At the r2SCAN+rVV10 level, ZnIn2S4 (P2_1/m) shows a hole effective mass in the heaviest direction of 6.79 m_0, an energy separation between the highest and second-highest valence bands at the VBM k-point of 0.23 eV, a closest approach in energy of the next band to the lowest conduction band in the vicinity of the CBM of 0.44 eV, a smallest separation ΔE_min to the next band for near-edge hole states of 0.14 eV and a mean in-plane effective mass of holes mh* of 4.40 m_0.

According to r2SCAN+rVV10, BaMg2Pb2 (P4/nmm) has a mean atomic volume of 30.0 Å3/atom. When it is measured, the volume is 30.27 Å³/atom (diffraction).